{"compound": "ordered In0.25Ga0.75Se0.25S0.75", "space_group": "P3m1, no. 156", "system": "start: r²SCAN", "method": "derived from G₀W₀@r2SCAN", "theoretical absolute difference between the G0W0 band gap and 2.3 eV [eV]": 0.12}
{"compound": "Cs-Ti-Cu-Bi compound CsTi4Cu2Bi2", "space_group": "P4/mmm, no. 123", "method": "r2SCAN", "maximum magnetic moment on an individual atom [μ_B]": 0.95, "saturation magnetization [T]": 0.00, "magnitude of the spin polarisation P at the Fermi energy [%]": 0.0, "energy by which FM order is favored over the best competing order [meV per magnetic atom]": -2}
{"compound": "Co3Sn2Si", "space_group": "P6/mmm", "method": "r2SCAN", "average volume per atom [Å3/atom]": 15.4}
{"compound": "Li2ZnGeTe4", "space_group": "I-4, no. 82", "method": "r2SCAN", "net magnetic moment μ [Bohr magnetons per atom]": 0.00}
{"compound": "cesium lead fluoride Cs3Pb2F7", "space_group": "Pc, no. 7", "method": "r2SCAN", "k²_max (thickness-shear mode) [%]": 23.0, "highest e31,f of a substrate-clamped film [C/m²]": 0.60, "(e31,f²/ε)_max [GPa]": 3.1}
{"compound": "copper nickel fluoride CuNiF6", "space_group": "R-3, no. 148", "method": "r2SCAN+U", "harmonic volumetric phonon heat capacity ρc_v at 298 K calculated with r²SCAN+U [MJ/(m³·K)]": 3.02}
{"compound": "Li2TlSb", "space_group": "Fm-3m", "method": "r2SCAN", "remark": "without LO-TO splitting", "maximum zone-center phonon frequency (no LO-TO splitting) [cm⁻¹]": 224}
{"compound": "Li4BN2(N3)", "space_group": "P2/m, no. 10", "method": "TASK", "theoretical Eg^dir − Eg (TASK) [eV]": 0.11}
{"compound": "AsOBr", "space_group": "P21", "method": "r2SCAN+rVV10", "heat of formation [eV per atom]": -0.93}
{"compound": "RbVTeO6", "space_group": "P41, no. 76", "method": "r2SCAN", "remark": "without LO-TO splitting", "maximum zone-center phonon frequency (no LO-TO splitting) [cm⁻¹]": 919}
{"compound": "Ga(NH2)F2", "space_group": "Amm2, no. 38", "method": "r2SCAN+rVV10", "theoretical density [g/cc]": 3.59, "formation energy ΔEcp relative to the most competing phases [meV atom⁻¹]": 49, "E_coh [eV per atom]": 3.96}
{"compound": "Zr2Ta3Al", "space_group": "R-3c", "method": "r2SCAN", "net magnetic moment μ [Bohr magnetons per atom]": 0.00}
{"compound": "PtSiS", "space_group": "R3, no. 146", "method": "r2SCAN", "heat of formation [eV per atom]": -0.82}
{"compound": "NaNbO2F2", "space_group": "Pc, no. 7", "method": "r2SCAN", "net magnetic moment μ [Bohr magnetons per atom]": 0.00}
{"compound": "LiAlMo2O8", "space_group": "P-3m1", "method": "DD-r2SCANH with spin-orbit coupling", "excess of the smallest direct bandgap over the fundamental bandgap at the DD-r2SCANH level [eV]": 0.11}
{"compound": "Y2RhIn8", "space_group": "P4/mmm", "method": "r2SCAN", "theoretical density [g/cc]": 7.73, "formation energy ΔEcp relative to the most competing phases [meV atom⁻¹]": -2, "E_coh [eV per atom]": 3.53, "Fermi-level density of states [per eV per atom]": 0.36}
{"compound": "Ba3GeN3H", "space_group": "P-6m2, no. 187", "method": "HSE06", "heat of formation [eV per atom]": -0.30}
{"compound": "Na-Hg compound Na3Hg2", "space_group": "P42/mnm, no. 136", "method": "r2SCAN", "average volume per atom [Å3/atom]": 27.5, "experimental value": "volume 28.31 Å³/atom (diffraction)"}
{"compound": "brannerite-type MgV2O6", "space_group": "C2/m", "method": "r2SCAN, of the electrons alone, at long wavelengths", "birefringence δ": 0.420, "index of refraction (n)": 2.219}
{"compound": "Ba3TaCuAs4", "space_group": "Pmc21", "method": "HSE06", "net magnetic moment μ [Bohr magnetons per atom]": 0.00}
{"compound": "neodymium gold arsenide NdAuAs2", "space_group": "Cmme, no. 67", "method": "r2SCAN+rVV10", "average volume per atom [Å3/atom]": 22.3}
{"compound": "yttrium iridium iodide Y3IrI3", "space_group": "P21/m, no. 11", "method": "r2SCAN+rVV10, from the Fermi surface", "directionally averaged Drude plasma energy [eV]": 1.49}
{"compound": "lanthanum cadmium oxide La3CdO", "space_group": "Pm-3m, no. 221", "method": "r2SCAN", "heat of formation [eV per atom]": -1.43}
{"compound": "tantalum tungsten telluride TaWTe", "space_group": "P4/nmm, no. 129", "method": "r2SCAN+rVV10, from the Fermi surface", "directionally averaged Drude plasma energy [eV]": 3.80}
{"compound": "technetium cobalt aluminum germanide Tc4CoAl2Ge", "space_group": "P4/mmm, no. 123", "method": "r2SCAN", "remark": "the magnetic order is undecided", "net magnetic moment μ [Bohr magnetons per atom]": 0.00}
{"compound": "rhombohedral dichromium triselenide", "method": "r2SCAN+rVV10", "net magnetic moment μ [Bohr magnetons per atom]": 1.20}
{"compound": "Tm-Cd compound TmCd3", "space_group": "Cmcm, no. 63", "method": "PBEsol, at 300 K with vibrations", "finite-temperature volume V at 300 K (DFT-PBEsol, vibrations included) [Å3/atom]": 22.28, "experimental value": "volume 22.60 Å³/atom (diffraction)"}
{"compound": "lithium radium fluoride LiRaF3", "space_group": "Pm-3m, no. 221", "method": "r2SCAN, of the electrons alone, at long wavelengths", "index of refraction (n)": 1.596, "birefringence δ": 0.000}
{"compound": "KAuS", "space_group": "Cmcm", "method": "G0W0 with spin-orbit coupling", "theoretical energy band gap [eV]": 3.49}
{"compound": "titanium niobium mercury carbide Ti2NbHgC", "space_group": "P4/mmm, no. 123", "method": "PBE", "average volume per atom [Å3/atom]": 15.5}
{"compound": "Rb-Ag-Bi compound RbAgBi3", "space_group": "I4mm, no. 107", "method": "r2SCAN", "theoretical density [g/cc]": 7.95, "formation energy ΔEcp relative to the most competing phases [meV atom⁻¹]": 65, "E_coh [eV per atom]": 2.24, "Fermi-level density of states [per eV per atom]": 0.30}
{"compound": "Pt2In6Te", "space_group": "I4/mmm", "system": "wavelength: 800, thickness: 10", "method": "PBE, from the optical spectrum", "plasma frequency of the conduction electrons [eV]": 4.88}